| formula | symmetry | case | method | result | measured |
|---|---|---|---|---|---|
| TeO2 | P2_12_12_1 | - | DFT (PBEsol) | calculated bandgap energy 2.9 eV | TeO2 (α, P41212): optical gap = 3.75 eV |
| B2 RbI | - | - | PET-OMAD-S (machine-learned potential) | V/N 41 Å³/atom | RbI (Fm-3m): volume = 49.47 Å³/atom (diffraction) |
| K2AcLaS4 | P2/m | - | r2SCAN+D3(BJ) | V/N 30 Å³/atom | - |
| YZn3InO6 | R3m | - | r2SCAN meta-GGA | electron band mass 0.23 m0 | - |
| Te | Pm-3m | at 1.5 GPa | AM05 | N(E) within ~0.2 eV of EF 0.540 states/eV per atom; average vF 16.19 10⁵ m/s; orientationally averaged unscreened plasma frequency 11.10 eV; ⟨ρλ⟩ (orientational average) 6.475 10⁻¹⁶ Ω m² | - |
| SrNiGe3 | I4mm | - | r2SCAN meta-GGA | heat of formation -0.5 eV per atom | - |
| NbIrIn | P-62m | - | r2SCAN meta-GGA | heat of formation -0.4 eV per atom | - |
| ScPd4InGa2 | P4/mmm | - | r2SCAN meta-GGA | V/N 16 Å³/atom | - |
| BaSr2CaSe2S2 | P2/m | - | r2SCAN meta-GGA | static εr 14 | - |
| LaNiAs | I4_1md | - | RPA@r2SCAN | heat of formation -1.1 eV per atom | - |
| LiNa2BiBr6 | R3 | - | r2SCAN meta-GGA | calculated smallest valence-to-conduction band gap at the same k-point 3.908 eV | - |
| Sn3GeO8 | P-4m2 | +2% biaxial strain in the (110) plane | r2SCAN+D3(BJ)-ATM | V/N 13 Å³/atom | - |